DFT results

r²SCAN+U fit to orders, Monte Carlo gives ilmenite-type NaMnCl3 a T_N (fit to magnetic configurations) of 9 K. In the lab, it shows a Néel temperature of 6.3 K (by magnetic susceptibility).

r²SCAN+rVV10 gives TlYTe2 (R-3m) a crystallographic density Dx of 6.68 g/cm³, a formation energy ΔEcp relative to the most competing phases of -53 meV/atom and an E_coh per atom of 4.17 eV per atom. When it is measured, the density is 6.49 g/cm³ (α-NaFeO2 type, X-ray density).

r²SCAN predicts that hexagonal AuIn2 (P6_3/mmc, hexagonal) has a crystallographic density Dx of 9.67 g/cm³, a formation energy ΔEcp relative to the most competing phases of 127 meV/atom, an E_coh per atom of 2.93 eV per atom and a DOS at EF of 0.29 per eV per atom. Experiment gives AuIn2 (Fm-3m) a density of 10.3 g/cm³.

r²SCAN+U gives trigonal Ba2NiMoO6 (P-3m1, trigonal) a crystallographic density Dx of 6.05 g/cm³ and a formation energy ΔEcp relative to the most competing phases of 130 meV/atom.